Calculated properties

With DFT (r2SCAN), we obtain for Nb2I2Br5Cl (P1) a magnetization M of 0.00 μB/atom.

When AuCl (I41/amd) is measured, the density is 7.6 g/cm³. With r²SCAN+D4, we obtain for AuCl (Cmcm) a density of 7.94 g/cc and an energy relative to competing phases of 64 meV atom⁻¹.

Calculations on monoclinic BaCaLaRuO6 (P21, no. 4) with DFT (r2SCAN) yield a magnetization M of 0.00 μB/atom.

With DD-r²SCANH with spin-orbit coupling, we obtain for orthorhombic sodium lithium gold sulfide (Na2LiAuS2) (Ibam, no. 72) a lowest direct band-to-band transition energy minus band gap in DD-r2SCANH of 0.22 eV.

With hybrid DFT (HSE06), we obtain for cubic sodium lithium copper antimonide (NaLiCuSb) (F-43m, no. 216) a formation energy from the elements of -0.40 eV atom⁻¹.

With DFT (r2SCAN), we obtain for tetragonal Hf-Nb-Ir-Zn compound HfNbIr3Zn (P4/nmm, no. 129) a formation energy from the elements of -0.73 eV atom⁻¹.

Calculations on NpF3 (P63/mmc) with DFT (r2SCAN) yield a formation energy from the elements of -4.15 eV atom⁻¹.

Calculations on rhombohedral LaInO3 (lanthanum indium oxide) (R3c, no. 161) with DFT (r2SCAN) yield an energy relative to competing phases of 33 meV atom⁻¹.

With the Bethe-Salpeter equation (on r²SCAN's bands), we obtain for Na2LiScO2(N3)2 (C2/m) a lowest singlet exciton binding energy from the Bethe–Salpeter equation of 2.522 eV, an E(first bright exciton) − E(S1) of 2237 meV, an energy of the first non-dark singlet exciton relative to the lowest singlet of 2237 meV, a total oscillator strength per unit volume of the lowest-energy bright exciton of 0.33 per nm³, an oscillator strength f of the lowest-energy bright exciton, maximized over light polarization of 1.0 per nm³ and an energy of the lowest singlet exciton relative to the lowest triplet of 959.2 meV.

In the lab, AlP (F-43m) shows a formation enthalpy of -0.8628 eV/atom (single crystal, 298 K). Calculations on cubic AlP (aluminum monophosphide) (Pm-3n, no. 223) with DFT (r2SCAN) yield a formation energy from the elements of -0.54 eV atom⁻¹.

Calculations on Mn4FePt5 (P4/m) with DFT (r2SCAN) yield a density of 14.21 g/cc, an energy relative to competing phases of 27 meV atom⁻¹, a cohesive energy of 5.25 eV atom⁻¹ and a density of states at the Fermi level of 0.32 per eV per atom.

With r²SCAN+U+rVV10, we obtain for MgMn3NCl5 (P21/m) an atomic volume of 19.2 Å3/atom.

Calculations on hexagonal barium indium chloride (BaIn2Cl6) (P-6c2, no. 188) with hybrid DFT (HSE06) yield a calculated smallest valence-to-conduction band separation at the same k-point of 3.02 eV.

Calculations on Tl2MgO4 (P4122) with DFT (r2SCAN) yield a magnetization M of 0.00 μB/atom.

Calculations on rhombohedral V2BrCl3 (R-3m, no. 166) with DFT (r2SCAN) yield a max. atomic moment of 2.46 Bohr magnetons, a net magnetization of 0.00 T and a lowest energy among non-FM spin configurations, referenced to FM of -33 meV per magnetic atom.

In the lab, Cs2Te (Pnma) shows a formation enthalpy of -363 kJ/mol, or -1.254 eV per atom (at 298.15 K, by solution calorimetry). With r²SCAN+rVV10, we obtain for Cs2Te (P63/mmc) a formation energy from the elements of -1.25 eV atom⁻¹.

With r²SCAN+U, we obtain for Cs2Co2O5 (Pmma) a density of 4.45 g/cc and an energy relative to competing phases of 79 meV atom⁻¹.

With hybrid DFT (HSE06), we obtain for cubic Th-Rh-Bi compound ThRhBi (F-43m, no. 216) a calculated Eg of 1.02 eV.

Calculations on CoCrO(AsO4) (C2/c) with r²SCAN+U yield a formation energy from the elements of -1.71 eV atom⁻¹.

With DFT (r2SCAN), we obtain for monoclinic Ga2Si2O7 (C2/m, no. 12) a formation energy from the elements of -2.54 eV atom⁻¹.

With DFT (r2SCAN), we obtain for tetragonal sodium rhodium iridium antimonide (NaRhIrSb2) (P4/nmm, no. 129) a magnetization M of 0.00 μB/atom.

Calculations on Rb2MnPdF6 (P4/mmm) with r²SCAN+U yield a calculated smallest valence-to-conduction band separation at the same k-point of 1.66 eV.

Experiment gives SeO2 (P42/mbc) a volume of 14.65 Å³/atom (173 K, diffraction). Calculations on orthorhombic SeO2 (selenious anhydride) (Ama2, no. 40) with DFT (r2SCAN) yield an atomic volume of 14.8 Å3/atom.

Experiment gives CrF4 (C2/c) a volume of 12.42 Å³/atom (diffraction). With r²SCAN+rVV10, we obtain for α-chromium(IV) fluoride an atomic volume of 11.9 Å3/atom.